Mg4Ba2Se5S (space group C2) was studied in optB86b-vdW (remark: doubtful: it includes the strain energy of another functional's geometry), where its formation energy equals -1.6 eV/atom.

ScHg2AgSe3S (space group Cm) (on the lattice of AgHg2GaSe3S) was studied in AM05, where its computed band gap equals 0.8 eV.

Cs6Te2SeS (space group P3) (on the lattice of Fr6Te2SeS) was studied in DD-RSH-CAM, where its computed smallest direct gap equals 3.878 eV.

ScCsTe2 (space group P6_3/mmc) was studied in HSEsol, where its bulk modulus equals 34 GPa.

Within DFT-r2SCAN, BeZn2S3 (space group R3m) is found to have a hole mass (harmonic mean over directions) of 0.533 m_e.

FeCu4S4 (space group I-42m) (at 3 GPa) was studied in PET-OMat-S (machine-learned potential), where its lowest optical phonon at the zone centre (negative if imaginary) equals 76.46 cm⁻¹.

WCu5 (space group Cmmm) was studied in r2SCAN+SOC, where its density of states within about 0.2 eV of the Fermi level equals 0.633 states/eV per atom.

Within DFT-r2SCAN, CsKIn2Pb2 (space group P4mm) (+2.25% shear strain between [100] and [001]) (remark: without LO-TO splitting) is found to have a highest zone-center phonon frequency of 127 cm-1.

Within DFT-HSE06, MnCr2Ta (space group F-43m) (-1.2% biaxial strain in the (111) plane) (remark: without LO-TO splitting) is found to have a highest zone-center phonon frequency of 316 cm-1.

gallium nitride (GaN) was studied in DFT-r2SCAN, where its lattice constant a equals 3.183 Å, its lattice constant c equals 5.184 Å, its density equals 6.114 g/cm³, its mean distance to the nearest neighbour equals 1.946 Å, its shortest distance from Ga to its first shell of neighbours equals 1.946 Å and its longest distance from Ga to its first shell of neighbours equals 1.953 Å. Experimentally, it has a = 3.188, c = 5.183 Å (wurtzite) and a density of 6.1 g/cm³ (hexagonal, 293 K).

Y2AgSn (space group Fm-3m) was studied in rev-vdW-DF2, where its volume equals 25 Å³/atom.

In2Cu2SSe3 (space group C2) was studied in DFT-r2SCAN, where its volume equals 24 Å³/atom.

Within CHGNet 0.3.0 (machine-learned potential), L12 Mn3Ge (space group Pm-3m) is found to have a volume of 12 Å³/atom.

Cu2CaGeTe4 (space group I-42m) was studied in DFT-PBEsol, where its formation energy equals -0.3 eV/atom.

Within DFT-HSE06, VTaTi2C4 (space group P2/m) is found to have a density of states within about 0.2 eV of the Fermi level of 0.289 states/eV per atom.

Within PET-OMAD-S+D3(BJ) (machine-learned potential), orthorhombic tridymite (silica) (space group C222_1) (-1% biaxial strain in the (100) plane) is found to have a volume of 14 Å³/atom. In experiments on unstrained SiO2 (C2221), the volume is 15.08 Å³/atom (diffraction).